Simulation summary

With MACE-MPA-0 (machine-learned potential), we obtain for ordered Cd₀.₅Zn₀.₅S₀.₇₅Se₀.₂₅ in #156 (+1% [0001] uniaxial strain) an atomic volume of 24 Å³ per atom.
Calculations on hcp Rh in #194 with GGA-PBEsol yield an atomic volume of 14 Å³ per atom. In the lab, Rh (Fm-3m) shows a volume of 13.75 Å³/atom (diffraction).
Calculations on wurtzite AlP in P63mc with PBEsol+D3 yield an atomic volume of 20 Å³ per atom.
Calculations on TaWS₄ in #187 with PBE+D3(BJ) yield an atomic volume of 18 Å³ per atom.
With MACE-MPA-0 (machine-learned potential), we obtain for CoPt₂NiSi₄ in #6 (external pressure of 6 GPa) an atomic volume of 13 Å³ per atom.
Calculations on Na₄BaN₂ in #141 (external pressure of 6 GPa) with GGA-PBEsol yield an atomic volume of 19 Å³ per atom.
With Buckingham (force field), we obtain for TiO₂-II an atomic volume of 10 Å³ per atom. Measurements on TiO2 (P42/mnm) find a volume of 10.39 Å³/atom (diffraction).
With GGA-PBEsol, we obtain for Ru2Rh in Cmcm (-2% biaxial strain in the (100) plane) an atomic volume of 13 Å³ per atom.
With GGA-PBEsol, we obtain for HfTi₈ in #38 ((001)-plane biaxial strain: +1%) an atomic volume of 17 Å³ per atom.
Calculations on 15R-SiC in #160 with GGA-PBE yield an atomic volume of 10 Å³ per atom. Experiment gives SiC (P3m1) a volume of 10.34 Å³/atom (diffraction).
Calculations on NaAgSe in P4/nmm (+1.5% biaxial strain in the (001) plane) with LDA yield an atomic volume of 20 Å³ per atom.
Calculations on Ca2SnPBr3 in P4/mmm with r²SCAN yield an atomic volume of 30 Å³ per atom.
Calculations on CsCdClI₂ in #47 ((010)-plane biaxial strain: -0.5%) with GGA-PBE yield an atomic volume of 39 Å³ per atom.
With optB88-vdW, we obtain for ordered PbS₀.₂₅Se₀.₇₅ in #6 (external pressure of 6 GPa) an atomic volume of 27 Å³ per atom.
Calculations on Au₃Sn in #187 with GGA-PBE yield an atomic volume of 20 Å³ per atom.
With rVV10, we obtain for hexagonal GeSb₄Te₇ ((0001)-plane biaxial strain: -1%) an atomic volume of 33 Å³ per atom.